Computed values

Crystal  Space group  Method  Volume [Å³/atom]  expt.
Ca4As2S  I-42d  r2SCAN+rVV10  24.2  -
Nd2Au5Zn5  Pmmm  r2SCAN  18.9  -
La4Ru2Cl  R-3m  r2SCAN+rVV10  29.2  -
PrTcAl  Imma  r2SCAN  20.1  -
double perovskite La2NiIrO6  -  r2SCAN+U  12.4  -
Cu2HgSiTe4  I-4  r2SCAN+rVV10  27.6  -
LaAsTe  Pnma  r2SCAN  28.9  volume = 28.05 Å³/atom (153 K, diffraction)
Mn2Ge  P63/mmc  r2SCAN  14.8  -
ZnAl3  Pm-3m  r2SCAN  15.7  -
Nb3AlC2  P63/mmc  PBEsol  13.2  -
MoSi  P213  r2SCAN  14.3  -
1T-ZrTe2  -  optB86b-vdW  29.7  -
TlAg2GaTe4  I-4  HSE06+D3  31.2  -
Ni5Cu2Sb  I4/mmm  r2SCAN  11.7  -
CdSc2O4  Fd-3m  r2SCAN  13.0  -
Sr2CdIrO6  P21/c  r2SCAN  13.6  -